DFT results

Task: estimate the PET-OMat-S (machine-learned potential) result for BLaPtRh2 (space group P4/mmm).
Answer: atomic volume 16.1 A^3/atom

Q: What does DFT-PBEsol give for NiOZr3 (space group Cmcm) (-0.75% biaxial strain in the (010) plane)?
A: The atomic volume is 15.5 A^3/atom.

Q: What does HSE06+D3(BJ) give for PtTe (space group R-3m) (-2.4% uniaxial strain along [1-100])?
A: The atomic volume is 21.2 A^3/atom.
When unstrained PtTe (R-3m) is measured, the volume is 22.65 Å³/atom (diffraction).

Q: What does N12 give for AuBiS2 (space group R-3m) (+0.75% biaxial strain in the (0001) plane)?
A: The atomic volume is 28.6 A^3/atom.

Task: estimate the DFT-PBEsol result for Hg3STe3Zn (space group R3m) (+2.4% biaxial strain in the (11-20) plane).
Answer: atomic volume 31.0 A^3/atom

Task: estimate the PET-MAD-S 1.6 (machine-learned potential) result for ScAlN2 (space group P-4m2) (at 2 GPa).
Answer: atomic volume 12.2 A^3/atom

Q: What does DFT (LDA) give for Al2AsIn2N3 (space group Cmm2) (at 3 GPa)?
A: The atomic volume is 14.7 A^3/atom.

Task: estimate the DFT-PBEsol result for OSc6Se3Te2 (space group C2/m).
Answer: atomic volume 19.8 A^3/atom

Q: What does MACE-MPA-0 (machine-learned potential) give for tetragonal S2Si (space group I-42d) (+0.8% biaxial strain in the (100) plane)?
A: The atomic volume is 23.5 A^3/atom.
As measured, unstrained S2Si (I-42d) has a volume of 21.34 Å³/atom (diffraction).

Q: What does MS2 give for Cd4MgTe5 (space group I-4m2)?
A: The atomic volume is 34.3 A^3/atom.

Task: estimate the DFT-r2SCAN result for Nb2O8PbSr (space group C2/m).
Answer: atomic volume 17.0 A^3/atom

Task: estimate the DFT-PBEsol result for Mg2Cd3S5 (space group R3m) (at 2 GPa).
Answer: atomic volume 23.1 A^3/atom

Task: estimate the SevenNet-l3i5 (machine-learned potential) result for LaAuAs (space group P63/mmc) (remark: doubtful: it relaxed to a cell whose proportions differ from the given one's by over 8%).
Answer: atomic volume 24.0 A^3/atom

Q: What does Stillinger-Weber (force field) give for HgZnS2 (space group P3m1)?
A: The atomic volume is 22.3 A^3/atom.

Task: estimate the PET-OMat-S+D3(BJ) (machine-learned potential) result for InS3Sc (space group P2_1/m).
Answer: atomic volume 23.5 A^3/atom

Q: What does DFT-PBEsol give for SSeTeZn3 (space group Cc)?
A: The atomic volume is 22.9 A^3/atom.

Task: estimate the TM result for Mg2Zr3 (space group R-3m).
Answer: atomic volume 21.9 A^3/atom

Q: What does DFT-HSE06 give for CrHfN3Zr (space group C2)?
A: The atomic volume is 11.1 A^3/atom.

Q: What does MS2 give for TiRuAl2 (space group F-43m) (at 8 GPa)?
A: The atomic volume is 13.7 A^3/atom.

Q: What does PET-OMat-S+D3(BJ) (machine-learned potential) give for K2Li2Te4Zr (space group C222)?
A: The atomic volume is 32.1 A^3/atom.

Task: estimate the DFT-PBEsol result for LaLi2NaP2 (space group P-3m1).
Answer: atomic volume 18.6 A^3/atom

Q: What does SevenNet-l3i5 (machine-learned potential) give for CuGeSiTi (space group P4/nmm)?
A: The atomic volume is 14.6 A^3/atom.

Task: estimate the DFT-HSE06 result for K2ZnGeCl6 (space group R3).
Answer: atomic volume 34.1 A^3/atom

Q: What does DFT-HSE06 give for Ag3Li2NaSb2 (space group P3m1)?
A: The atomic volume is 21.2 A^3/atom.

Q: What does PET-MAD-S 1.6 (machine-learned potential) give for InLa2Sn (space group P4/mmm)?
A: The atomic volume is 30.4 A^3/atom.

Q: What does DFT-r2SCAN give for HfN2Ru (space group Pmma)?
A: The atomic volume is 10.7 A^3/atom.

Task: estimate the PET-OMat-S (machine-learned potential) result for Cu3Au-type CrPt3 (+0.75% biaxial strain in the (110) plane).
Answer: atomic volume 15.1 A^3/atom
Experimentally, unstrained CrPt3 (Pm-3m) has a volume of 14.52 Å³/atom (diffraction).

Task: estimate the HSE06+D3 result for F4H2Hg (space group C2/m) (at 3 GPa).
Answer: atomic volume 10.6 A^3/atom

Task: estimate the DFT-HSE06 result for Sc2S (space group P4/nmm) (+1.5% biaxial strain in the (100) plane).
Answer: atomic volume 20.7 A^3/atom

Task: estimate the MACE-MPA-0 (machine-learned potential) result for FeHfRuSc (space group F-43m).
Answer: atomic volume 16.1 A^3/atom

Task: estimate the r2SCAN+D3(BJ) result for 1T-S2Sn (-2% uniaxial strain along [1-100]).
Answer: atomic volume 22.8 A^3/atom

Q: What does optPBE-vdW give for Ag2SSe2Sn (space group Cmc2_1)?
A: The atomic volume is 27.8 A^3/atom.